Calculated properties

In4TeSe2S (space group R3m, #160) was studied in PET-MAD-S 1.6+D3(BJ) (machine-learned potential), where its cell volume per atom equals 29.9 A^3/atom. Within PBE, titanium orthosilicate (space group I4_1md, #109) (+1.5% (100) biaxial strain, out-of-plane dimension fixed) is found to have a directionally averaged hole effective mass (harmonic mean) of 1.675 m₀, an energy relative to the unstrained structure of 7.921 meV/atom and a mean in-plane normal stress in the tension-positive convention of 8.906 GPa. zirconium silicate (space group F-43m, #216) (lattice fixed to that of TiSiO4) was studied in PBE (remark: without LO-TO splitting), where its highest optical phonon frequency at Γ equals 1229 cm-1. When unstrained ZrSiO4 (zircon, tetragonal, I41/amd) is measured, the highest zone-centre phonon is 1008 cm⁻¹ (Raman spectroscopy). Within PBE+D3(BJ), PtVSe4 (space group C2/m, #12) (biaxial ε_∥ = -1.2%, (100) plane) is found to have a density of electronic states g(E) within roughly 0.2 eV on either side of the Fermi level of 0.403 states/eV per atom, a spin polarisation in the vicinity of the Fermi level of 59.13 %, a highest spin moment of any atom of 1.284 Bohr magnetons, an energy relative to the unstrained structure of 2.360 meV/atom and a mean in-plane normal stress in the tension-positive convention of -1.529 GPa. Al3TiN4 (space group Pm, #6) was studied in MACE-MPA-0 (machine-learned potential) (remark: without LO-TO splitting), where its highest optical phonon frequency at Γ equals 630 cm-1. Within CHGNet 0.3.0 (machine-learned potential), ZnCdO2 (space group Cm, #8) (+1.5% (001) biaxial strain, out-of-plane dimension fixed) is found to have an energy relative to the unstrained structure of 4.225 meV/atom and a mean in-plane normal stress in the tension-positive convention of 3.035 GPa. Cd2MgTe3 (space group P3m1, #156) was studied in PBEsol, where its directionally averaged hole effective mass (harmonic mean) equals 0.240 m₀. Within PBEsol, B2 RhZr is found to have a bulk modulus K of 182 GPa. Within mBJ, SrPbBiTaO6 (space group Amm2) (Amm2 order with 100% unlike pairs) is found to have a calculated bandgap energy of 2.16 eV. Within PBEsol, fcc nickel is found to have a density of electronic states g(E) within roughly 0.2 eV on either side of the Fermi level of 1.660 states/eV per atom, a Fermi-surface average of v_F of 2.847 10⁵ m/s, a spin polarisation in the vicinity of the Fermi level of -79.52 %, a shear modulus (VRH average) of 107.5 GPa, a VRH Young's modulus of 278.6 GPa and an elastic constant C11 of 316.6 GPa. Experiment gives it a shear modulus of 80 GPa, a Young's modulus of 199.5 GPa (293 K, unmagnetised, soft) and a C11 of 251 GPa (298 K). Na2K2PBr (space group P4mm, #99) was studied in LDA, where its cell volume per atom equals 28.1 A^3/atom. Within SevenNet-l3i5 (machine-learned potential), Co6NbMo (space group P4/mmm, #123) is found to have an E_f of -0.10 eV atom⁻¹. La2Ag3Ni3Al4 (space group Amm2) was studied in vdW-DF-C09, where its density of electronic states g(E) within roughly 0.4 eV on either side of the Fermi level equals 0.644 states/eV per atom. Within LDA, GeBi3SbTe7 (space group P3m1, #156) (biaxial ε_∥ = -3%, (0001) plane) (remark: doubtful: the gap is so narrow that the bands may be inverted) is found to have a directionally averaged hole effective mass (harmonic mean) of 0.075 m₀. Within rigid-ion Morse (force field), SnZn2GeO6 (space group R3, #146) is found to have a cell volume per atom of 10.2 A^3/atom. Within LDA, Sn2TiTe6 (space group P-3m1, #164) is found to have a density of electronic states g(E) within roughly 0.2 eV on either side of the Fermi level of 0.585 states/eV per atom.